DFT results

| crystal | symmetry | system | functional | remark | result | experimental value |
|---|---|---|---|---|---|---|
| Mo5Ta | No. 65 | (001) plane strained biaxially by +2% | EAM (force field) | - | strain energy 17.15 meV/atom; mean in-plane normal stress in the tension-positive convention 8.416 GPa | - |
| Al4PAs3 | P3m1 | - | DFT-PBE | - | average electron effective mass 0.34 m_e | - |
| sodium metasilicate | No. 36 | (010) plane strained biaxially by +1% | DFT-PBEsol | - | lattice constant a 10.65 Å; unit-cell edge length b 6.048 Å; c-axis length 4.868 Å; ρ 2.585 g/cm^3; average nearest-neighbor distance 1.854 Å; distance from oxygen to the closest atom in its first coordination shell 1.613 Å | Na2SiO3 (Cmc21): a = 10.43, b = 6.02, c = 4.81 Å (diffraction, on the paper's own axes); unstrained Na2SiO3 (orthorhombic, Cmc21): density = 2.61 g/cm³ (293 K) |
| NbTlCs4Br12 | No. 166 | - | DFT-PBE | doubtful | m_h* (harmonic average over directions) 1.688 m_e | - |
| CoAgAs4 | P21/c | - | DFT-PBE | - | electronic DOS in a window of about ±0.4 eV centered on the Fermi energy 0.476 states/eV per atom | - |
| AlLuLa2O6 | No. 12 | - | PBE+D3 | - | m_h* (harmonic average over directions) 1.401 m_e | - |
| Na4GeCS6 | Cm | - | PBE+D3(BJ) | doubtful: it includes the strain energy of another functional's geometry | formation energy per atom -0.7 eV per atom | - |
| Al4B4N7As | No. 6 | - | rVV10 | - | formation energy per atom -0.8 eV per atom | - |
| ordered Hf0.5Zr0.5O2 | No. 115 | (001) biaxial strain, ε_∥ = +1.5%, ε_⊥ = 0 | DFT-PBEsol | - | calculated min. direct gap 4.055 eV | - |
| tetragonal lead titanate | - | - | GLLB-SC | - | calculated energy band gap 3.2 eV | - |
| MoHfN2 | No. 174 | - | MACE-MPA-0 (machine-learned potential) | without LO-TO splitting | maximum zone-center phonon frequency (no LO-TO splitting) 452 1/cm | - |
| potassium tetrafluoroindate | No. 119 | with the lattice vectors of KGaF4 | revPBE | - | calculated energy band gap 4.2 eV | - |